DFT results

Within PBE, cobalt nickel arsenide (CoNiAs2) (space group #164) is found to have a volume of 14.1 Å³/atom. Hf2CN (space group #59) ((100)-plane biaxial strain: -0.8%) was studied in PET-MAD-S 1.6 (machine-learned potential), where its volume equals 12.0 Å³/atom. TlGaSSe (space group #156) ((0001)-plane biaxial strain: +1.5%) was studied in PET-OMAD-S+D3(BJ) (machine-learned potential), where its volume equals 24.8 Å³/atom. Within PET-OMat-S (machine-learned potential), CrNbC2 (space group P-6m2) is found to have a volume of 10.0 Å³/atom. ordered Mg0.25Zn0.75Te (space group #38) was studied in PBEsol, where its volume equals 29.2 Å³/atom. Within SevenNet-0 (machine-learned potential), copper indium aluminum oxide (Cu3In2AlO6) (space group #12) (under an applied pressure of 6 GPa) is found to have a volume of 12.4 Å³/atom. Within LDA, Na2CdSi (space group F-43m) is found to have a volume of 19.1 Å³/atom. Ba3SiS (space group P3m1) (at 2 GPa) was studied in PBE+SOC, where its volume equals 35.4 Å³/atom. ordered TiSi0.625Ge0.375 (space group #10) (+2% strain applied along the [001] axis) was studied in PBEsol, where its volume equals 14.8 Å³/atom. Within PBE+D3(BJ), BiSbS3 (space group #160) is found to have a volume of 24.6 Å³/atom. Within PBEsol, the Nd-Ga compound NdGa3 (space group #221) ((001)-plane biaxial strain: -1.6%) is found to have a volume of 18.8 Å³/atom. Within PET-OMat-S (machine-learned potential), Nb3Co3Ge2Si (space group #189) is found to have a volume of 14.1 Å³/atom. Within PBE, indium yttrium aluminum nitride (InY2AlN4) (space group #115) (-1% strain applied along the [100] axis) is found to have a volume of 15.2 Å³/atom. Within PET-OMat-S (machine-learned potential), calcite CaCO3 (space group #167) ((0001)-plane biaxial strain: +0.8%) is found to have a volume of 12.8 Å³/atom. Experiment gives unstrained CaCO3 (R-3c) a volume of 12.27 Å³/atom (diffraction). Within PBEsol, yttrium lutetium tantalum oxide (YLuTa2O8) (space group #3) (under an applied pressure of 1.5 GPa) is found to have a volume of 11.7 Å³/atom. Within PBEsol, cobalt cadmium nitride (Co3CdN) (space group #221) (ferromagnetic (111) sheets with alternating magnetization) is found to have a volume of 10.7 Å³/atom. Measurements on Co3CdN (Pm-3m) find a volume of 11.34 Å³/atom (diffraction). Within PET-OMAD-S+D3(BJ) (machine-learned potential), potassium palladium chloride (K2PdCl4) (space group #123) ((001)-plane biaxial strain: +0.75%) is found to have a volume of 26.6 Å³/atom. As measured, unstrained K2PdCl4 (P4/mmm) has a volume of 28.77 Å³/atom (diffraction). Within PBEsol, CuInS2 (space group R-3m) is found to have a volume of 17.1 Å³/atom. In the lab, CuInS2 (I-42d) shows a volume of 21.04 Å³/atom (diffraction). zinc-blende InN was studied in PBEsol, where its volume equals 15.5 Å³/atom. Experiment gives InN (P63mc) a volume of 15.39 Å³/atom (diffraction). Within r²SCAN, cubic K2SnCl6 (space group #225) (-1% strain applied along the [111] axis) is found to have a volume of 27.6 Å³/atom. In the lab, unstrained K2SnCl6 (Fm-3m) shows a volume of 27.45 Å³/atom (diffraction). ordered Cd0.75Zn0.25S (space group #156) was studied in PET-OMAD-S (machine-learned potential), where its volume equals 23.3 Å³/atom. Within r²SCAN, hafnium zirconium niobium nitride (HfZrNb2N4) (space group #25) ((001)-plane biaxial strain: -2%) is found to have a volume of 10.9 Å³/atom. Within EAM (force field), alpha-Zr is found to have a volume of 23.2 Å³/atom. Measurements on it find a volume of 23.28 Å³/atom (diffraction). SiGe (space group P-3m1) was studied in PBE, where its volume equals 21.9 Å³/atom. Within LDA, InSbSe3 (space group #160) (under an applied pressure of 4 GPa) is found to have a volume of 22.6 Å³/atom. Within Stillinger-Weber (force field), greenockite (CdS) is found to have a volume of 24.8 Å³/atom. Measurements on CdS (P63mc) find a volume of 25.12 Å³/atom (diffraction). Within RPBE, rubidium lithium barium chloride (RbLiBa2Cl6) (space group #123) (under an applied pressure of 3 GPa) is found to have a volume of 39.0 Å³/atom. cubic GeS (space group #225) was studied in RPBE, where its volume equals 21.1 Å³/atom. As measured, GeS (Pnma) has a volume of 20.54 Å³/atom (diffraction). Within rev-vdW-DF2, SnGeO2 (space group Pmn21) is found to have a volume of 18.1 Å³/atom. Within PET-OMat-S (machine-learned potential), the Fe-Co-Pt compound FeCo6Pt7 (space group #123) (under an applied pressure of 2.5 GPa) is found to have a volume of 13.3 Å³/atom. NaLiNb2Se6 (space group R32) (at 3 GPa) was studied in PBE, where its volume equals 22.6 Å³/atom. Within PET-OMat-S (machine-learned potential), Sn3Ge2Pb (space group #44) is found to have a volume of 33.3 Å³/atom.